α-PbO2-type germanium dioxide, +0.75% (001) biaxial strain by r2SCAN -> theoretical band gap 2.7 eV [measured: unstrained GeO2 (rutile, P42/mnm): band gap = 4.68 eV (10 K, optical absorption)]
Pt4Ta3Nb (space group I4/mmm) by PBEsol -> theoretical band gap 0.0 eV
In<sub>2</sub>Pd (space group I4/mcm, no. 140), (100) in-plane biaxial strain of +1.6%, no out-of-plane cell relaxation by vdW-DF-cx -> theoretical band gap 0.0 eV
ZnAg<sub>2</sub>GeS<sub>3</sub>Te (space group Cm, no. 8) by HSE06 -> theoretical band gap 1.1 eV
NaH3N3C3O3Cl (space group R3m) by HSE06 -> theoretical band gap 6.4 eV
BaPtCuZn (space group R3m) by TM -> theoretical band gap 0.0 eV
Cu<sub>3</sub>Ni<sub>2</sub>Sr (space group P6/mmm, no. 191) by HISS -> theoretical band gap 0.0 eV
Al<sub>3</sub>GaAu<sub>4</sub> (space group P4/mmm, no. 123), same cell size and shape as Rh<sub>4</sub>GaAl<sub>3</sub> by HSE06 -> theoretical band gap 0.0 eV
cadmium cyanamide (space group R-3m, no. 166) by DD-r2SCANH -> theoretical band gap 4.6 eV
Bi<sub>2</sub>BaSe<sub>4</sub> (space group R-3m, no. 166) by HSE12 -> theoretical band gap 1.4 eV
Ta<sub>2</sub>TiC<sub>2</sub> (space group Immm, no. 71), same cell size and shape as HfTa<sub>2</sub>C<sub>2</sub> by HSE06 -> theoretical band gap 0.0 eV
PbMg3Se2Te2 (space group Amm2) by AK13 -> theoretical band gap 2.9 eV
MgNaRbO<sub>2</sub> (space group C2/c, no. 15), -1.5% (001) biaxial strain by r2SCAN+D3(BJ) -> theoretical band gap 3.6 eV
gamma′-Ni3Al (space group Pm-3m), +3.6% biaxial strain in the (110) plane, other dimensions held by HSE06 -> theoretical band gap 0.0 eV [measured: unstrained Ni3Al (Cu3Au type, Pm-3m): band gap = 0 eV (a metal, no gap)]
hcp Ir (space group P63/mmc) by r2SCAN+SOC -> theoretical band gap 0.0 eV [measured: Ir (Fm-3m): band gap = 0 eV (a metal, no gap)]
HgNaCsSe<sub>2</sub> (space group I-4m2, no. 119) by LAK -> theoretical band gap 1.0 eV